Simulation summary

tetragonal NbPt8 (I4/mmm, tetragonal), (001) surface plane, 3.9 Å thick film by DFT (r2SCAN) -> E_vac − E_F 5.59 eV
rhombohedral Na2TcI6 (R-3, rhombohedral), ultrathin sheet, layer count 2 by hybrid DFT (HSE06) -> E_vac − E_F 6.25 eV
VRuRhZn (F-43m), (110) surface, 4.2 Å film by hybrid DFT (HSE06) -> E_vac − E_F 4.80 eV
hexagonal Hf3N (P6322, hexagonal), (11-20) surface plane, 8.3 Å thick film by optPBE-vdW -> E_vac − E_F 3.57 eV
Mn3Sn2, (10-11) film, about 9 Å thick, with Pb for the outermost Sn by hybrid DFT (HSE06) (remark: doubtful: the result may owe much to the strain of another method's geometry) -> E_vac − E_F 4.28 eV
Ir, (0001) film, about 13 Å thick, with Ru for the outermost Ir by hybrid DFT (HSE06) -> E_vac − E_F 5.02 eV
hexagonal BaHfAu2Ga2 (P-6m2, hexagonal), (11-20) surface plane, 8.9 Å thick film by WC -> E_vac − E_F 3.18 eV
rhombohedral Ta3Mo4 (R-3m, rhombohedral), (0001) surface plane, 13.0 Å thick film by N12 -> E_vac − E_F 3.62 eV
cubic diyttrium carbide (Fd-3m, cubic), (001) surface plane, 5.1 Å thick film by DFT (r2SCAN) -> E_vac − E_F 2.80 eV; vs measured: Y2C (R-3m): work function 2.9 eV (polycrystal, photoelectron spectroscopy)
tantalum carbosulfide, vanadium atom occupying a tantalum lattice site in a sheet, 1/14 substitution by DFT-PBEsol (remark: doubtful) -> E_vac − E_F 5.42 eV
orthorhombic TiRh6Al5 (Cmmm, orthorhombic), (010) surface plane, 19.0 Å thick film by DFT (LDA) -> E_vac − E_F 5.17 eV
LuAu3, (100) film, about 7 Å thick, with Ag for the outermost Au by DFT-PBEsol -> E_vac − E_F 4.15 eV
Mn2GaGe (I4mm), (110) surface, 7.7 Å film by DFT (r2SCAN) -> E_vac − E_F 4.44 eV
trigonal IrCo3Ni2 (P3m1, trigonal), (11-20) surface plane, 7.7 Å thick film by DFT-PBEsol -> E_vac − E_F 4.67 eV
tetragonal HfZrCSi (P4/mmm, tetragonal), (110) surface plane, 5.0 Å thick film by MS-B86bl (remark: doubtful) -> E_vac − E_F 4.60 eV
Au4Al (P213), (001) surface, 10.4 Å film by DFT (r2SCAN) -> E_vac − E_F 4.82 eV